Computed values

| compound | symmetry | case | theory | remark | result | lab value |
|---|---|---|---|---|---|---|
| CoCu<sub>3</sub>Sn<sub>4</sub> | P3m1 | using the CoCu<sub>3</sub>In<sub>4</sub> cell parameters | DFT-PBE | - | magnetization M 0.1 μ_B/atom | - |
| nevskite (BiSe) | P-3m1 | (0001)-plane biaxial strain: +1.6% | PET-MAD-S 1.6+D3(BJ) (machine-learned potential) | - | elastic strain energy 2.690 meV/atom; mean in-plane normal stress in the tension-positive convention 0.900 GPa | - |
| FeMgO<sub>8</sub>Ti<sub>4</sub> | F-43m | - | DFT-PBEsol | doubtful | magnetization M 0.2 μ_B/atom | - |
| PtTaTe<sub>4</sub> | P2/m | - | DFT-PBE | - | DOS near E<sub>F</sub> (about ±0.2 eV) 0.605 states/eV per atom | - |
| Al<sub>3</sub>Ga<sub>3</sub>In<sub>2</sub>N<sub>8</sub> | Pm | (001)-plane biaxial strain: -1.5% | HSE06@PBE | - | computed lowest direct bandgap 2.207 eV | - |
| CdHgSSe | R3m | - | PET-MAD-S 1.6 (machine-learned potential) | - | lowest Γ-point phonon frequency excluding acoustic modes (imaginary reported as negative) 28.27 cm-1 | - |
| C<sub>6</sub>Ta<sub>5</sub>Zr | P-3m1 | - | DFT-PBE | - | DOS near E<sub>F</sub> (about ±0.4 eV) 0.304 states/eV per atom | - |
| CuSbSe2 | R3m | - | PET-OMat-S (machine-learned potential) | without LO-TO splitting | highest optical phonon frequency at Γ 189 cm-1 | CuSbSe2 (Pnma): highest zone-centre phonon = 223.1 cm⁻¹ (film, far-infrared FTIR) |